First-principles data

We ran r2SCAN+U on NbMo31O48 (niobium molybdenum oxide) (R3, no. 146) and found that its mean atomic volume is 12 Å³/atom.

When zircon-type scandium vanadate is calculated with r2SCAN, the mean atomic volume is 12 Å³/atom. Experimentally, it has a volume of 11.79 Å³/atom (296 K, diffraction).

When SrSn2O3 (strontium tin oxide) (Pcca, no. 54) is calculated with the study of doping limits (r2SCAN+rVV10, against HSE06's band edges), the p-type dopability limit above the valence band edge is 0.41 eV.

We ran r2SCAN on orthorhombic lutetium molybdate and found that its mean atomic volume is 20 Å³/atom.

When HfGeTe4 (Cmc21) (scheme: MBD-FI, parts: layers) is calculated with the tool for HSE06 with many-body dispersion, the exfoliation energy per unit area from dispersion-uncorrected HSE06 is 0.0 meV/Å^2.

We ran r2SCAN+rVV10 on In2SbTe(001) (P4/mmm, no. 123) and found that its surface formation energy is 0.4 J m⁻².

We ran r2SCAN on the Ta-W compound TaW (Fd-3m, no. 227) and found that its formation enthalpy is -0.1 eV atom⁻¹.

We ran r2SCAN+U on norbergite-type Fe3BO6 and found that its formation enthalpy is -1.9 eV atom⁻¹.

We ran HSE06 on Pb3GeO5 (P21, no. 4) and found that its calculated VBM–CBM gap is 3.3 eV.

We ran r2SCAN on Mn3As2 (manganese arsenide) (C2/m, no. 12) and found that its formation enthalpy is -0.4 eV atom⁻¹.

We ran r2SCANh on BaMg28CdZn2O32 (I4/mmm, no. 139) and found that its calculated energy gap including spin-orbit interaction is 4.12 eV, its theoretical density is 4.14 g/cm³ and its E_hull (compound itself excluded from the hull) is 115 meV per atom.

When the Zr-Ir-Zn compound Zr2IrZn (Fm-3m, no. 225) is calculated with r2SCAN, the compression modulus is 156 GPa.

We ran r2SCAN on the Mg-Co-Ni compound MgCoNi (Amm2, no. 38) and found that its magnetization M is 0.7 μ_B/atom.

We ran r2SCAN on the Mn-Ir compound Mn2Ir (P4/mmm, no. 123) and found that its mean atomic volume is 14 Å³/atom.

We ran r2SCAN on CuZr15O32 (copper zirconium oxide) (P1, no. 1) and found that its magnetization M is 0.0 μ_B/atom.

We ran r2SCAN on RbScS2 (rubidium scandium sulfide) (R-3m, no. 166) and found that its magnetization M is 0.0 μ_B/atom.

We ran r2SCAN on zinc blende yttrium nitride(111) (remark: may be polar) and found that its surface formation energy is 2.1 J m⁻².

When Ba6Hf5S16 (I4/mmm) is calculated with r2SCAN+rVV10, the mean atomic volume is 25 Å³/atom.

We ran r2SCANh on Sr24W7TeO48 (P-1, no. 2) and found that its formation enthalpy is -2.9 eV atom⁻¹.

When Sr3AsN(110) (Pm-3m, no. 221) is calculated with r2SCAN (remark: may be polar), the surface formation energy is 1.3 J m⁻².

When ε-tantalum nitride(10-10) (P-62m, no. 189) is calculated with r2SCAN+rVV10, the surface formation energy is 3.6 J m⁻².

When NaGaP (C2/m) is calculated with HSE06, the magnetization M is 0.0 μ_B/atom.

When D022 VPd3 (I4/mmm) is calculated with r2SCAN, the formation enthalpy is -0.3 eV atom⁻¹.

We ran r2SCAN on MoSi35C36 (P3m1, no. 156) and found that its compression modulus is 225 GPa.